As measured, BP (F-43m) has a volume of 11.77 Å³/atom (diffraction). At the r2SCAN+rVV10 level, zinc-blende BP shows a volume per atom of 11.6 Å³/atom.
According to rev-vdW-DF2, TiPtS₂Se₂ (space group P2/m, no. 10) has a K_0 of 38 GPa.
At the r²SCAN level, CdHgSSe (space group R3m, no. 160) (-0.5% [0001] uniaxial strain) shows a calculated energy gap of 0.18 eV.
At the GGA-PBE level, Ga₃As₂Sb (space group P3m1, no. 156) (+2% (0001) biaxial strain) shows a volume per atom of 26.6 Å³/atom.